{"formula": "Ag1 Bi1 Na2 O4", "sg": "P2/c", "xc": "DFT-r2SCAN", "V/N [Å³/atom]": 14}
{"formula": "Mn1 N2 Ta1", "sg": "R-3m", "xc": "DFT-r2SCAN", "V/N [Å³/atom]": 11}
{"formula": "Pu2C3-type La2C3", "xc": "r²SCAN+rVV10", "V/N [Å³/atom]": 17, "measured": "volume = 17.14 Å³/atom (diffraction)"}
{"formula": "K1 Sb1 Se3", "sg": "P-1", "xc": "optB86b-vdW", "V/N [Å³/atom]": 30}
{"formula": "Ga1 Nb5 Sn2", "sg": "I4/mcm", "xc": "DFT-PBE", "V/N [Å³/atom]": 19, "measured": "volume = 18.13 Å³/atom (diffraction)"}
{"formula": "Ta1 V1 W2", "sg": "Fm-3m", "xc": "DFT-r2SCAN", "V/N [Å³/atom]": 16}
{"formula": "I1 N3", "sg": "P2_1/m", "xc": "DFT-r2SCAN", "V/N [Å³/atom]": 23}
{"formula": "Pt1 Zr1", "sg": "Cm", "case": "spin polarisation off", "xc": "DFT-r2SCAN", "V/N [Å³/atom]": 19, "measured": "Pt1 Zr1 (Pm-3m): volume = 18.13 Å³/atom (diffraction)"}
{"formula": "Cl4 Co1 Cs2", "sg": "Pnma", "xc": "r²SCAN+U+rVV10", "V/N [Å³/atom]": 32}
{"formula": "AcAsTe", "sg": "Pnma", "xc": "DFT-r2SCAN", "V/N [Å³/atom]": 32}
{"formula": "SbPO2F4", "sg": "C2", "xc": "r²SCAN+D4", "V/N [Å³/atom]": 15}
{"formula": "beta-HfNBr", "sg": "R-3m", "xc": "DFT-HSE06", "V/N [Å³/atom]": 20, "measured": "HfNBr (Pmmn): volume = 21.12 Å³/atom (diffraction)"}
{"formula": "Al1 Eu1 Ga1", "sg": "P6_3/mmc", "xc": "DFT-r2SCAN", "V/N [Å³/atom]": 24}
{"formula": "Tl3PbF5", "sg": "P4/nmm", "xc": "r²SCAN+rVV10", "V/N [Å³/atom]": 20}
{"formula": "Ag1 As1 S2", "sg": "Pc", "xc": "DFT-PBE", "V/N [Å³/atom]": 22, "measured": "Ag1 As1 S2 (R-3): volume = 21.44 Å³/atom (diffraction)"}
{"formula": "B1 Pt1 Te3", "sg": "R-3", "xc": "r²SCAN+rVV10", "V/N [Å³/atom]": 24}
{"formula": "Bi1 K1 O7 P2", "sg": "Cmcm", "xc": "DFT-r2SCAN", "V/N [Å³/atom]": 15}
{"formula": "As1 B2 Na1 O6", "sg": "P4_32_12", "xc": "DFT-r2SCAN", "V/N [Å³/atom]": 10}
{"formula": "Ba1 O7 S2", "sg": "P-1", "xc": "DFT-PBE", "V/N [Å³/atom]": 22}
{"formula": "layered perovskite Rb2MnF4", "xc": "r²SCANh", "V/N [Å³/atom]": 18}
{"formula": "Cl5 Rb1 Tc1", "sg": "C2/c", "xc": "r²SCAN+rVV10", "V/N [Å³/atom]": 28}
{"formula": "Ga1 Re1 Si1", "sg": "P3_212", "xc": "DFT-r2SCAN", "V/N [Å³/atom]": 14}
{"formula": "Co2 O5 Sr2", "sg": "Pmc2_1", "xc": "DFT-HSE06", "V/N [Å³/atom]": 13, "measured": "Co2 O5 Sr2 (Ima2): volume = 13.36 Å³/atom (diffraction)"}
{"formula": "Pb3(PO4)2", "sg": "C2", "xc": "r²SCAN+rVV10", "V/N [Å³/atom]": 13, "measured": "Pb3(PO4)2 (C2/c): volume = 13.91 Å³/atom (298 K, diffraction)"}
{"formula": "brownmillerite-type Sr2Fe2O5", "sg": "Ima2", "xc": "r²SCAN+U", "V/N [Å³/atom]": 14, "measured": "volume = 13.57 Å³/atom (diffraction)"}
{"formula": "B1 Nb2 S2", "sg": "R-3m", "xc": "DFT-PBE", "V/N [Å³/atom]": 17}
{"formula": "double perovskite Dy2CoTiO6", "xc": "DFT-r2SCAN", "V/N [Å³/atom]": 11}
{"formula": "Mo2Fe3Si", "sg": "P63/mmc", "xc": "DFT-r2SCAN", "V/N [Å³/atom]": 13}
{"formula": "Ag2 As1 Rb1", "sg": "P4/nmm", "xc": "DFT-r2SCAN", "V/N [Å³/atom]": 29}
{"formula": "I5 P1", "sg": "P6_3/mmc", "xc": "HSE06+D3", "V/N [Å³/atom]": 36}
{"formula": "Li2 N2 Sr1 Zn1", "sg": "R-3m", "xc": "DFT-r2SCAN", "V/N [Å³/atom]": 14}
{"formula": "Cd1 Co2 F6", "sg": "Immm", "xc": "r²SCAN+rVV10", "V/N [Å³/atom]": 11}